Simulation summary

According to r2SCAN meta-GGA, tetragonal Pd3IrLa2Ge4 (P-4m2, tetragonal) has a cell volume per atom of 19.2 Å^3/atom.

At the r2SCAN meta-GGA level, tetragonal Sn2PdRhBa (P4/nmm, tetragonal) shows a cell volume per atom of 23.9 Å^3/atom.

At the r2SCAN meta-GGA level, monoclinic Fe2Sc2GeSiC (Cm, monoclinic) shows a cell volume per atom of 14.4 Å^3/atom.

According to r²SCAN+rVV10, monoclinic C4H12Cu2F4N2O4 (C2/c, monoclinic) has a cell volume per atom of 8.9 Å^3/atom. Measurements on C4H12Cu2F4N2O4 (C2/c) find a volume of 9.65 Å³/atom (298 K, diffraction).

At the r2SCAN meta-GGA level, orthorhombic FeMoB2 (Amm2, orthorhombic) shows a cell volume per atom of 9.4 Å^3/atom.

According to r²SCAN+rVV10, orthorhombic CrK3S4 (Fmm2, orthorhombic) has a cell volume per atom of 26.8 Å^3/atom.

At the r2SCAN meta-GGA level, hexagonal Al3Nb4 (P6/mmm, hexagonal) shows a cell volume per atom of 16.8 Å^3/atom.

At the r²SCAN+rVV10 level, SbCl5 (P63/mmc) shows a cell volume per atom of 30.6 Å^3/atom. In the lab, it shows a volume of 32.43 Å³/atom (diffraction).

According to r2SCAN meta-GGA, orthorhombic RhTi2Zr (Immm, orthorhombic) has a cell volume per atom of 17.3 Å^3/atom.

At the r2SCAN meta-GGA level, monoclinic CuHf2 (C2/m, monoclinic) shows a cell volume per atom of 18.8 Å^3/atom. When CuHf2 (I4/mmm) is measured, the volume is 18.64 Å³/atom (diffraction).

At the r²SCAN+rVV10 level, monoclinic HfCuCsTe2Se (P21/m, monoclinic) shows a cell volume per atom of 30.1 Å^3/atom.

At the r2SCAN meta-GGA level, tetragonal ZnPt3Ni2 (P4/mmm, tetragonal) shows a cell volume per atom of 13.5 Å^3/atom.

According to r2SCAN meta-GGA, WNi3Pt12 (P4/mmm) has a cell volume per atom of 14.6 Å^3/atom.

At the r²SCAN+rVV10 level, monoclinic MnTlSbSe3 (P21/m, monoclinic) shows a cell volume per atom of 28.6 Å^3/atom.

At the r2SCAN meta-GGA level, Cs2NaNbF6 (Fm-3m) shows a cell volume per atom of 17.5 Å^3/atom.

According to r2SCAN meta-GGA, NpBe2Si2 (P4/nmm) has a cell volume per atom of 14.3 Å^3/atom.